Calculated properties

When zinc-blende MgSe [F-43m] is calculated with LDA, the calculated energy band gap is 2.55 eV. Measurements on it find a band gap of 4.05 eV (zinc blende, 300 K).
When Pb2MgSr2O7 [P-421m, No. 113] is calculated with HSE03, the calculated energy band gap is 2.61 eV.
We ran PBE on Au2LiSb2 [I4/mmm, No. 139] (pressure: 1.5 GPa) and found that its calculated energy band gap is 0.00 eV.
When ordered Ga0.5Al0.5N [P3m1, No. 156] is calculated with GLLB-SC, the calculated energy band gap is 4.45 eV.
When MoSnS4 [P-6m2, No. 187] (under uniaxial strain of +4.5% in the [0001] direction) is calculated with GW (G0W0 from PBE), the calculated energy band gap is 0.53 eV.
We ran HSE06@PBE on h-boron nitride [P63/mmc, No. 194] (+1% biaxial strain parallel to (0001), zero out-of-plane strain) and found that its calculated energy band gap is 4.72 eV. As measured, unstrained BN (hexagonal, P63/mmc) has a band gap of 6.0 eV.
We ran SCAN on Os4YP12 [Im-3, No. 204] and found that its calculated energy band gap is 0.00 eV. Measurements on Os4YP12 (Im-3) find a band gap of 0 eV (filled skutterudite, a metal, no gap).
We ran PBEsol+SOC on CuAuHf4 [C2/m, No. 12] and found that its calculated energy band gap is 0.00 eV.
We ran PBEsol on MnFe3 [Pmm2] (-1.6% biaxial strain in the (010) plane) and found that its calculated energy band gap is 0.00 eV.
We ran PBEsol on VW3O8 [C2/m, No. 12] (lattice fixed to that of Ti3VO8) and found that its calculated energy band gap is 0.00 eV.
We ran PBEsol on a 2D sheet of LiO4Cl and found that its calculated energy band gap is 6.02 eV.
When copper indium oxide [R-3m, No. 166] (pressure: 20 GPa) is calculated with PBE, the calculated energy band gap is 0.00 eV.
We ran PBE on GeSi2O6 [C222, No. 21] (pressure: 4 GPa) and found that its calculated energy band gap is 4.51 eV.
We ran PBE on cubic boron monophosphide ([110] axis strained by -3%, remaining dimensions unchanged) and found that its calculated energy band gap is 0.94 eV. Experimentally, unstrained BP (zinc blende, F-43m) has a band gap of 2.0 eV.
We ran B3LYP on beta-carborundum ((001)-plane biaxial strain: +2%) and found that its calculated energy band gap is 2.73 eV. In experiments on unstrained SiC (3C, F-43m), the band gap is 2.36 eV (298 K).
When AlInScN3 [P3m1, No. 156] (under uniaxial strain of -4.5% in the [1-100] direction) is calculated with HSE06, the calculated energy band gap is 2.65 eV.
When Sr2ZrTiO6 [I4/m] (+1% uniaxial strain along [001]) is calculated with AM05, the calculated energy band gap is 2.66 eV.
We ran TPSS on ReSSe [R3m, No. 160] and found that its calculated energy band gap is 0.00 eV. Measurements on ReSSe (alloy, P-1) find an optical gap of 1.39 eV (exciton peak in optical absorption).
When Zn7SSe6 [Imm2, No. 44] is calculated with PBE0, the calculated energy band gap is 3.18 eV.
We ran PBEsol on Sn3Pb2BaO9 [P4/mmm, No. 123] and found that its calculated energy band gap is 1.19 eV.
We ran HSE03 on B1 aluminium antimonide and found that its calculated energy band gap is 0.00 eV. Experiment gives AlSb (zincblende, F-43m) a band gap of 1.63 eV.
When ordered Ga0.25Al0.75N [C2/m, No. 12] is calculated with GLLB-SC, the calculated energy band gap is 4.40 eV. Experiment gives Ga0.25Al0.75N (alloy, wurtzite, P63mc) a band gap of 5.25 eV (film, 300 K, deep-UV photoluminescence).
When In3Na3P2 [Pmmm, No. 47] is calculated with SCAN, the calculated energy band gap is 0.00 eV.
We ran PBE on bismuth orthoniobate [P-4m2, No. 115] and found that its calculated energy band gap is 0.60 eV. In experiments on BiNbO4 (phase not stated), the band gap is 3.5 eV.
We ran GW (G0W0 from PBE) on rock-salt silver monochloride [Fm-3m, No. 225] (-3% biaxial strain parallel to (111), zero out-of-plane strain) and found that its calculated energy band gap is 2.31 eV. When unstrained AgCl (Fm-3m) is measured, the band gap is 3.25 eV.
We ran PBE on Ag5CuGaSn [Pmm2] (+1.5% uniaxial strain along [100]) and found that its calculated energy band gap is 0.00 eV.
When In3P2As [P3m1, No. 156] is calculated with HSE06, the calculated energy band gap is 0.80 eV.
We ran HSE06 on trigonal tellurium [P3121, No. 152] (shear strain of +3% between the [1-100] and [0001] directions) and found that its calculated energy band gap is 0.28 eV. In experiments on unstrained Te (P3121), the band gap is 0.33 eV (0 K).
We ran HSE06@PBE on Zn2HgSeTe2 [Imm2, No. 44] and found that its calculated energy band gap is 1.07 eV.
We ran LDA on CuSbH4 [Cmmm, No. 65] and found that its calculated energy band gap is 0.00 eV.
When SnGa4O8 [C2/m, No. 12] is calculated with PBE, the calculated energy band gap is 1.71 eV.
When PbSnO3 [R32] is calculated with HSE06, the calculated energy band gap is 2.48 eV. In experiments on PbSnO3 (Fd-3m), the band gap is 2.8 eV (powder, UV-vis diffuse reflectance).